Simulation summary

In experiments on InS (orthorhombic, Pnnm), the smallest direct gap is 2.58 eV (single crystal, 10 K, optical absorption). PBE+D3(BJ) gives InS [P6_3/mmc] a calculated minimum direct band gap of 0.810 eV. DFT-r2SCAN predicts that In2O [Pn-3m] (remark: without LO-TO splitting) has a highest-frequency Γ mode without LO–TO splitting of 324 cm-1. DFT-r2SCAN gives N2Sr [I4/mmm] a lowest ω_opt(Γ) (< 0 if imaginary) of 247.9 cm-1. Experiment gives unstrained BaSe (NaCl type, Fm-3m) a smallest direct gap of 3.66 eV (single crystal, 2 K, direct gap at X point). DFT-HSE06 gives NaCl-type BaSe (+2.4% isotropic strain within the (001) plane) a calculated minimum direct band gap of 3.236 eV. PET-OMat-S (machine-learned potential) predicts that MoO5W [I4mm] has an atomic volume of 19 A^3/atom. revPBE predicts that CaMg4Mn [P-6m2] has a DOS within ~0.4 eV of EF of 0.719 states/eV per atom, a spin polarization near the Fermi level of -25.28 % and a maximum site-projected spin moment of 4.467 Bohr magnetons. When CaF2 (Fm-3m) is measured, the band gap is 12.0 eV (fluorite). AM05 gives CaF2 [Fm-3m] a calculated band-gap energy of 7.4 eV. PBE+U predicts that Ba2EuInP3 [Pnma] has a length of lattice vector a of 14.02 Å, a cell length b of 4.399 Å and a cell parameter along the c axis of 13.93 Å. DFT-PBEsol gives cubic antiperovskite AsBa3N ([111] axis strained uniaxially by +1%) (remark: doubtful: two programs disagree under PBEsol) an atomic volume of 31 A^3/atom. DFT-PBEsol gives As4Ga4ScTa2Y [C222] ([100] axis strained uniaxially by +2%) an atomic volume of 17 A^3/atom. PET-OMat-S (machine-learned potential) predicts that CaHfO6PbTi [Pm] (at p = 6 GPa) has an atomic volume of 13 A^3/atom. DFT-r2SCAN gives AlGaN5Sc3 [I4mm] (+0.75% isotropic strain within the (001) plane) a length of lattice vector a of 3.135 Å, a cell parameter along the c axis of 21.72 Å, a crystallographic density Dx of 4.693 g/cc, a mean nearest-neighbor separation of 2.115 Å, a shortest Al nearest-neighbour distance of 2.065 Å and a longest Al–neighbour distance in the first coordination sphere of 2.216 Å. LAK gives In4AlSb2As3 [C2] (remark: doubtful: it includes the strain energy of another functional's geometry) an enthalpy of formation of -0.4 eV/atom. DFT-PBEsol predicts that Co8MoNb2Ta [R3m] has an atomic volume of 12 A^3/atom. rVV10 gives ClOTi [Pmmn] (-3% isotropic strain within the (001) plane) (remark: doubtful) an energy relative to the unstrained structure of 16.78 meV atom⁻¹. DFT-PBE predicts that B2 CuZr (under uniaxial strain of +1.6% in the [110] direction, other dimensions fixed) (remark: doubtful) has a magnetization M of 0.2 μ_B/atom. DFT-r2SCAN gives KLaO6Sn2 [P4/mmm] (at p = 7.5 GPa) an atomic volume of 13 A^3/atom. DFT-PBEsol predicts that AsGaIn2Sb2 [C2] has a DOS within ~0.4 eV of EF of 0.461 states/eV per atom. In the lab, unstrained AgNbO3 (Pbcm) shows a volume of 12.15 Å³/atom (292 K, diffraction). MACE-MPA-0 (machine-learned potential) predicts that tetragonal AgNbO3 (+1% isotropic strain within the (001) plane) has an atomic volume of 13 A^3/atom. DFT (LDA) predicts that a two-dimensional crystal of CuO (+1.2% in-plane uniaxial strain perpendicular to the shortest lattice vector) (remark: doubtful) has an energy relative to the unstrained structure of 1.420 meV atom⁻¹. DFT-PBE predicts that Ca2O6TiZr [P4/mmm] (fixed Sr2ZrTiO6 cell) has a calculated minimum direct band gap of 1.932 eV. Experimentally, InSe (3-layer polytype, R3m) has a bulk modulus of 35 GPa (ultrasonic measurement). revPBE+D3 gives epsilon-InSe a bulk modulus B of 34 GPa. DFT-r2SCAN predicts that BaCaNb2O6 [P4/mmm] has an electronic DOS g(EF) of 0.263 states/eV per atom. PET-MAD-S 1.6 (machine-learned potential) gives MoO6Te [P4/mmm] a bulk modulus B of 201 GPa.